With r²SCAN+rVV10, we obtain for Hg1 Se2 Ti1 in #164 a volume of 24.4 Å³ per atom.
Calculations on BaNbO3 in R-3m with r²SCAN+rVV10 yield a volume of 14.9 Å³ per atom. Experiment gives BaNbO3 (Pm-3m) a volume of 13.18 Å³/atom (diffraction).
Calculations on Au1 Cs8 In5 Tl6 in #176 with r²SCAN+rVV10 yield a volume of 42.6 Å³ per atom.
With r²SCAN+rVV10, we obtain for Ba2PbBi2 in Immm a volume of 38.5 Å³ per atom.
Calculations on 1T-TiTe2 with optB88-vdW yield a volume of 27.5 Å³ per atom. As measured, it has a volume of 26.76 Å³/atom (diffraction).
With r2SCAN, we obtain for Bi3S4Cl in C2/m a volume of 30.5 Å³ per atom.
With HSE06+D3, we obtain for alpha-BeBr2 a volume of 25.9 Å³ per atom. Experiment gives it a volume of 26.77 Å³/atom (diffraction).
Calculations on Bi1 O12 Tb1 V2 W2 in #4 with r²SCAN+U yield a volume of 12.1 Å³ per atom.
With r2SCAN, we obtain for B3 Co1 Cr1 in #63 a volume of 7.7 Å³ per atom.
With HSE06, we obtain for Ag3 Bi4 La3 in #220 a volume of 28.1 Å³ per atom.
With r2SCAN, we obtain for Au2 Bi4 O9 in #114 a volume of 15.4 Å³ per atom. Experimentally, Au2 Bi4 O9 (Pbca) has a volume of 15.05 Å³/atom (diffraction).
Calculations on I2 La4 Te3 in #164 with vdW-DF-cx yield a volume of 35.6 Å³ per atom.